Calculated properties

zirconium chromium aluminum carbide Zr3CrAl2C2 [No. 156] by SevenNet-0 (machine-learned potential) → volume 15.7 Å³/atom
RhC4N2H4Br2 [No. 65] by HISS → net moment 0.08 μB/atom
manganese palladium arsenide MnPd5As [No. 123], uud spin arrangement by DFT (LDA) → density of states within about 0.4 eV of the Fermi level 0.424 states/eV per atom, spin polarisation near the Fermi level 12.33 %, largest spin moment on one atom 4.040 μB
O (oxygen) [No. 139], P = 4 GPa, initial symmetry Fmmm by RPA@r2SCAN (remark: doubtful: the cell's symmetry or starting geometry may have kept it from a lower structure) → enthalpy relative to the I4/mmm structure 0.030 meV/atom
magnesium vanadium gallium oxide MgVGaO4 [No. 74] by LDA+U → net moment 0.29 μB/atom
W2Ru5Ir intermetallic [No. 38] by MACE-MPA-0 (machine-learned potential) → bulk modulus 370 GPa
CaHOBr [P63mc] by DFT-PBEsol → elastic constant C13 26.14 GPa, elastic constant C33 62.35 GPa, elastic constant C44 16.07 GPa, Poisson's ratio (Hill average) 0.303, longitudinal speed of sound in a polycrystal 4.558 km/s, transverse speed of sound in a polycrystal 2.424 km/s
TlInB2O6 [R-3] by GW (G0W0 from PBE) → computed smallest direct gap 3.808 eV
tin platinum molybdenum sulfide SnPt2MoS8 [No. 10], with the lattice vectors of SnPt2MoSe8 by r2SCAN+rVV10 → density of states within about 0.4 eV of the Fermi level 0.304 states/eV per atom
PdGeTe4 [No. 10] by HSE06+D3(BJ) (remark: doubtful: it includes the strain energy of another functional's geometry) → energy of formation -0.15 eV/atom
IrCo5Ni [Cmmm], +1% biaxial strain in the (100) plane by DFT-PBEsol → density of states within about 0.4 eV of the Fermi level 1.263 states/eV per atom, spin polarisation near the Fermi level -36.20 %, largest spin moment on one atom 1.703 μB, energy relative to the unstrained cell 2.087 meV/atom, mean in-plane stress, positive in tension 2.952 GPa
C40 Al2W, 4 GPa by DFT-PBEsol → volume 14.8 Å³/atom
Li6PO5Cl [F-43m] by DFT-PBEsol → shear modulus (Hill average) 21.28 GPa, Young's modulus (Hill average) 57.54 GPa, elastic constant C11 103.4 GPa, elastic constant C12 45.48 GPa, elastic constant C44 17.28 GPa
YAu2SnAl intermetallic [No. 129], with the lattice vectors of YAu2GaAl by DFT-r2SCAN → computed band gap 0.00 eV
C12H16ZnN2S8 [No. 12] by rVV10 → mean distance from the Zn site to its 2 nearest neighbours 2.112 Å
ZnV2O6 (zinc metavanadate) [No. 38] by OFR2 → mean electron mass 1.65 m_e
ordered La2Ni3AuSi0.5Ge3.5 [No. 121], -1% equibiaxial strain in (001) by DFT-r2SCAN → strain normal to the (001) plane 1.027 %
Ni2Cu intermetallic [No. 164], -1.5% equibiaxial strain in (0001) by LDA (VWN) → density of states within about 0.2 eV of the Fermi level 1.339 states/eV per atom, mean Fermi velocity 2.501 10⁵ m/s, spin polarisation near the Fermi level -63.35 %, largest spin moment on one atom 0.441 μB
TeBiCl [No. 156] by PBEsol+D3 (remark: doubtful: it relaxed to a cell whose proportions differ from the given one's by over 8%) → computed band gap 1.00 eV; vs experiment: TeBiCl (P63mc): band gap 0.77 eV (an absorption edge that doping may raise slightly, at 5 K, by infrared transmission, on thin flakes)
InBi [P4/mmm], at 2 GPa by DFT-PBEsol (remark: doubtful) → mean Fermi velocity 8.927 10⁵ m/s
F [I4/m], at 8 GPa by DSH → computed smallest direct gap 11.60 eV
FeMnAl2 [P4/mmm] by PBEsol+SOC → net moment 0.62 μB/atom; vs experiment: FeMnAl2 (alloy, Pm-3m): saturation moment per atom 0.4725 μB (5 K, vibrating sample magnetometry)
MnAuAg [I4mm] by PET-OMat-S (machine-learned potential) (remark: without LO-TO splitting) → top optical phonon 174 cm-1
Al4GeO4 [Cmc21] by HSE06+BSE → median energy of the optical transitions 6.501 eV